Calculated properties

- tetragonal HfO$_8$Si$_2$Sn in I$\bar{4}$m2, tetragonal, ε = -1.5% along [001], all other strain components zero: DFT (PBEsol) harmonic average of the effective mass of holes over crystal directions 2.201 m_0, strain energy 3.789 meV/atom, uniaxial tensile stress (negative in compression) -7.328 GPa
- B6N5P in P-6m2: rev-vdW-DF2 effective mass of electrons 0.09 m_0
- MoReS4, sheet: DFT (PBE) WF 4.5 eV
- orthorhombic CoCu$_2$Mo in Amm2, orthorhombic: DFT (PBE) distance from cobalt to the furthest atom in its first coordination sphere 2.677 Å
- tetragonal Al$_2$CaO$_6$Ti in I$\bar{4}$2m, tetragonal: SevenNet-l3i5 (machine-learned potential) (remark: without LO-TO splitting) highest Γ-point phonon frequency 850 cm^-1
- tetragonal BeSe in P4$_2$/mnm, tetragonal: revPBE+D3(BJ) min. optical phonon freq. at Γ (imag. as negative) 12.37 cm^-1, mean high-frequency relative permittivity 5.805, long-wavelength index of refraction (isotropic average) 2.409, birefringence (n$_e$ − n$_o$) -0.026 [lab value: BeSe (F-43m): electronic permittivity = 6.1]
- trigonal ordered Ge$_{0.625}$Si$_{0.375}$ in P3m1, trigonal, at 2 GPa: PET-MAD-S 1.6 (machine-learned potential) average volume per atom 21 Å³/atom
- WSSe, sheet, +1.5% uniaxial strain along a shortest lattice vector: DFT (PBEsol) mean nearest-neighbor separation 2.439 Å, vertical height h between the lowest and highest atoms 3.228 Å, shortest W–neighbor distance in the first coordination shell 2.401 Å, distance from tungsten to the furthest atom in its first coordination sphere 2.526 Å, in-plane lateral strain -0.292 %
- rhombohedral ordered Hf$_{0.6}$Zr$_{0.4}$O$_2$ in R$\bar{3}$m, rhombohedral: DFT (PBEsol) harmonic average of the effective mass of holes over crystal directions 0.706 m_0
- tetragonal CrO$_9$W$_2$ in P4/mmm, tetragonal: DFT (PBEsol) total magnetic moment per atom 0.0 μB/atom
- orthorhombic MgNiSr in Pnma, orthorhombic: DFT (PBE) enthalpy of formation -0.1 eV atom⁻¹
- trigonal ordered In$_{0.5}$Ga$_{0.5}$AlO$_3$ in P$\bar{3}$m1, trigonal: GW (G₀W₀@PBE) calculated energy gap 4.6 eV
- orthorhombic EuSe$_4$SiZn in Ama2, orthorhombic, (010)-plane biaxial strain: -1%: DFT-LDA a 10.32 Å, b lattice parameter 6.138 Å, cell length c 10.28 Å, density 5.725 g/cc, mean nearest-neighbor separation 2.416 Å, shortest Si–neighbor distance in the first coordination shell 2.289 Å
- trigonal Hf$_2$Se$_6$Sn in P$\bar{3}$m1, trigonal: vdW-DF enthalpy of formation -1.1 eV atom⁻¹
- orthorhombic ordered Cd$_{0.5}$Zn$_{0.5}$Se$_{0.5}$Te$_{0.5}$ in Pmm2, orthorhombic: PBE0@PBE calculated direct band gap 2.134 eV
- tetragonal AgAlCu in I4mm, tetragonal: WC density of states within about 0.2 eV of the Fermi energy 0.232 states/eV per atom, average v$_F$ 10.94 10⁵ m/s
- trigonal ordered In$_{0.25}$Ga$_{0.75}$S in P3m1, trigonal, uniaxial strain ε = -1.5% along [1$\bar{1}$00]: PBE+D3(BJ) a 3.630 Å, cell length c 15.65 Å, density 4.164 g/cc, mean nearest-neighbor separation 2.391 Å, shortest Ga–neighbor distance in the first coordination shell 2.359 Å, distance from gallium to the furthest atom in its first coordination sphere 2.616 Å
- cubic BaHg in Pm$\bar{3}$m, cubic, in the SrHg lattice: DFT (PBEsol) (remark: without LO-TO splitting) highest Γ-point phonon frequency 96 cm^-1
- W2MoSe9 in Cmmm: DFT (PBE) enthalpy of formation 0.1 eV atom⁻¹
- monoclinic Nb$_2$NiO$_8$Pb$_2$ in P2$_1$/m, monoclinic: PBE+U largest on-site spin moment 1.770 Bohr magnetons
- rhombohedral Cu$_4$MgS$_5$ in R3m, rhombohedral: MACE-MPA-0 (machine-learned potential) single-crystal elastic constant C44 12.30 GPa
- orthorhombic AlN$_4$Sc$_2$Y in Pmmm, orthorhombic: WC (remark: doubtful: it includes the strain energy of another functional's geometry) relative energy vs. Pmm2 ordering -52.54 meV/atom
- trigonal AgInOS in P3m1, trigonal: DFT (PBE) enthalpy of formation -0.5 eV atom⁻¹
- monoclinic CGe$_3$Si$_3$Sn in Cm, monoclinic: PET-MAD-S 1.6 (machine-learned potential) average volume per atom 19 Å³/atom